DFT results

1. mercury(I) bromide (I4/mmm, tetragonal): HSE06+D3 ρ 7.292 g/cm^3, mean nearest-neighbour (NN) spacing 2.556 angstrom, lattice parameter c 11.25 angstrom, d_avg (Br site to first-shell neighbours) 2.556 angstrom; vs measured: density 7.51 g/cm³, a = 4.667, c = 11.138 Å
2. ordered Zr4Al0.5In0.5 (P4/m, tetragonal): r2SCAN (remark: without LO-TO splitting) maximum zone-center phonon frequency (no LO-TO splitting) 282 1/cm
3. Sr2PtPd3 (R-3m, rhombohedral): MACE-MPA-0 (machine-learned potential) E_form -0.7 eV atom⁻¹
4. RbAgAlF6 (C2, monoclinic), using the RbAgGaF6 cell parameters: PET-MAD-S 1.6 (machine-learned potential) (remark: without LO-TO splitting) maximum zone-center phonon frequency (no LO-TO splitting) 609 1/cm
5. CdCoCu4O6 (Pmm2, orthorhombic): SevenNet-l3i5 (machine-learned potential) (remark: not the ground state) bulk modulus B0 69 GPa
6. SnTiO3 (P21/m): rVV10 bulk modulus B0 46 GPa; vs measured: SnTiO3 (R-3): bulk modulus 23 GPa (synchrotron powder diffraction in a diamond anvil cell to 19 GPa)
7. NiPt5Fe2 (I4/mmm, tetragonal): r2SCAN magnetic moment per atom 1.2 Bohr magnetons per atom
8. In6P2As3Sb (P-4m2, tetragonal): r2SCAN E_form -0.3 eV atom⁻¹